DFT results

[N12] Sn3Si4C3 [Cm], neutral Si vacancy (next to 3 Si), 30-atom cell: mean density of states in a window of roughly ±0.4 eV centred on E_F = 0.246 states/eV per atom
[r2SCAN+rVV10] FePd8Ni2 [C2/m]: net magnetization = 0.7 μB per atom
[GGA-PBEsol] Rh3Sn [Pm-3m], Zn incorporated on the Sn sublattice (Zn_Sn), 1 out of 8 (remark: doubtful): substitution energy = 0.9 eV
[TM] NbRuP [Pnma], (010) surface, 3.7 Å film: vacuum work function = 4.5 eV
[r2SCAN+SOC] CsK2Au2(100) slab [Cmc21], 5.1 Å thick film: vacuum work function = 1.7 eV
[r²SCAN] MgNiP [P63/mmc], S incorporated on the P sublattice (S_P), 1 out of 8: lattice parameter a = 3.730 Å, cell length c = 7.385 Å, ⟨d⟩ from the doped site to its 3 NNs = 2.168 Å, change in average atomic volume = -0.124 %
[GGA-PBEsol] MnFe2Ge(110) slab [F-43m], 6.0 Å thick film: net magnetization = 1.7 μB per atom
[r2SCANh] scheelite-type calcium molybdate [I41/a]: computed widest band gap in the vicinity of the Fermi level = 4.646 eV, computed HOMO-LUMO gap = 4.646 eV [experiment: band gap 4.5 eV (tetragonal scheelite, single crystal, optical absorption)]
[GW (G0W0@r2SCAN)] KMnCO3F [P-6c2] (remark: not the ground state): computed widest band gap in the vicinity of the Fermi level = 5.163 eV, computed HOMO-LUMO gap = 5.163 eV
[r²SCAN] Nb2BAs [P63/mmc], P substituting for As, 1 in 8: lattice parameter a = 3.382 Å, cell length c = 11.96 Å, ⟨d⟩ from the doped site to its 6 NNs = 2.607 Å, change in average atomic volume = -0.600 %
[MACE-MPA-0 (machine-learned potential)] NbTi2SiC4 [Pm] (remark: doubtful: the cells may differ in a second way, such as a distortion that only some of them made, so their differences needn't come from the stated change): V/N = 12 A^3/atom
[r2SCAN+SOC] Ti3TaC2N2(11-20) slab [R-3m], 4.6 Å thick film (remark: doubtful: it includes the strain energy of another functional's geometry): surface formation energy = 3.5 J/m²
[vdW-DF3-opt2] Ga5AlAs3Sb3 [P3m1], neutral Al antisite on the Sb site (Al_Sb) (next to 1 Al and 3 Ga), 48-atom supercell, referenced to the pure elements (remark: doubtful: it includes the strain energy of another functional's geometry): energy of formation = 1.0 eV
[HSE06] Ge2Sb4STe7 [Cm], neutral Te monovacancy (V_Te) (site 4 of 7), cell size N_atoms = 42: computed HOMO-LUMO gap = 0.024 eV
[GGA-PBEsol] Ba2Ir3AgSn4 [P-4m2], neutral Ba monovacancy (V_Ba), 30-atom supercell, referenced to the pure elements: energy of formation = 3.7 eV
[r²SCAN] In4As3Sb [I-42m]: lattice parameter a = 6.228 Å, cell length c = 12.44 Å